## RbNiWCl6 (P312)
r²SCAN+U+rVV10 results
remark: the magnetic order is undecided
net magnetic moment μ: 0.11 μ_B/atom

## LaSbN2 (P212121)
r²SCAN+rVV10 results
theoretical electronic band gap: 1.86 eV

## Ca2CrReO6 (P2_1/c)
r²SCAN+rVV10 results
cell volume per atom: 11.1 Å3/atom

## elpasolite cesium sodium yttrium fluoride (Fm-3m)
r²SCAN+rVV10 results
enthalpy of formation: -3.66 eV per atom

## titanium dioxide (Fd-3m), NM calculation
r²SCAN+U results
theoretical electronic band gap: 2.39 eV
experiment: TiO2 (phase not stated): band gap = 3.05 eV (above 800 K)

## Zr2Co2Sn (P4/mbm)
DFT-PBE results
enthalpy of formation: -0.43 eV per atom

## low quartz (silica), NM calculation
DFT-r2SCAN results
cell volume per atom: 12.6 Å3/atom
experiment: SiO2 (P3121): volume = 12.58 Å³/atom (diffraction)

## ordered K0.5Na0.5LuTe2 (R-3m)
r²SCAN+rVV10 results
net magnetic moment μ: 0.00 μ_B/atom

## AgHg2GaO4 (P2/m)
DFT-r2SCAN results
theoretical smallest direct band-gap energy Eg,dir: 0.81 eV

## NaMnInS3 (R3m)
DFT-r2SCAN results
energy gain ΔE of the lowest spin order identified, collinear or noncollinear, vs. the candidate's own order: 16.8 meV per magnetic atom
energy gain of noncollinear order at fixed geometry: 15.3 meV per magnetic atom
angle between the nearest non-collinear spins: 120 degrees
energy lowering from the most stable collinear to a non-collinear spin structure: 13.9 meV per magnetic atom
energy gain of noncoplanar order over the lowest coplanar or collinear state: 0.0 meV per magnetic atom
ΔE = E(FM) − E(lowest order, noncollinear included): 144 meV per magnetic atom

## VCoB2 (Pnma)
DFT-r2SCAN results
bulk modulus K: 287 GPa

## Li3Lu3As4 (R-3m)
DFT-r2SCAN results
bulk modulus K: 72 GPa

## LaSnSbO6 (P6_322)
DFT-HSE06 results
theoretical smallest direct band-gap energy Eg,dir: 5.27 eV

## ThFe2Si2C (P4/mmm)
DFT-r2SCAN results
density ρ: 8.15 g cm⁻³
decomposition energy (negative if stable): 119 meV per atom
cohesive energy Ec: 5.70 eV per atom
electronic density of states at the Fermi level N(EF): 0.55 per eV per atom

## Bi2O3 (Pnma)
DFT-HSE06 results
theoretical smallest direct band-gap energy Eg,dir: 3.87 eV
experiment: Bi2O3 (β, tetragonal, P-421c): band gap = 2.58 eV

## rubidium hexafluorosilicate (Fm-3m)
the Bethe-Salpeter equation (on r²SCAN's bands) results
Bethe-Salpeter binding energy Eb of the first singlet exciton: 1.798 eV
energy of the first bright exciton relative to the lowest singlet exciton: 617 meV
total oscillator strength per unit volume of the lowest-energy bright exciton: 9.87 per nm³
lowest bright exciton oscillator strength for optimally polarised light: 9.9 per nm³
exciton singlet–triplet splitting: 229.2 meV

## CeMgSi2Te6 (R3)
DFT-r2SCAN results
cell volume per atom: 33.7 Å3/atom

## CeScSb (I4/mmm)
DFT-r2SCAN results
saturation magnetic polarisation Js: 0.39 T

## B31 manganese phosphide
DFT-r2SCAN results
enthalpy of formation: -0.56 eV per atom
experiment: formation enthalpy = -113 kJ/mol

## AgIr(PO4)2 (C2/m)
DFT-r2SCAN results
enthalpy of formation: -1.57 eV per atom

## Cu2ZnO4 (Fd-3m)
DFT-r2SCAN results
largest atom-resolved magnetic moment: 1.03 Bohr magnetons
saturation magnetic polarisation Js: 0.66 T
magnetic energy difference ΔE = E_other − EFM (lowest-energy other order): 4 meV per magnetic atom

## Rh2ZnAl (P4/mmm)
DFT-r2SCAN results
net magnetic moment μ: 0.00 μ_B/atom

## Li4SrAs2 (R-3m)
DFT-HSE06 results
theoretical smallest direct band-gap energy Eg,dir: 2.15 eV

## KCr3As3 (P2_1/m)
DFT-r2SCAN results
largest atom-resolved magnetic moment: 3.04 Bohr magnetons
saturation magnetic polarisation Js: 0.00 T
spin polarization ratio at the Fermi energy (absolute value): 0.0 %
magnetic energy difference ΔE = E_other − EFM (lowest-energy other order): -110 meV per magnetic atom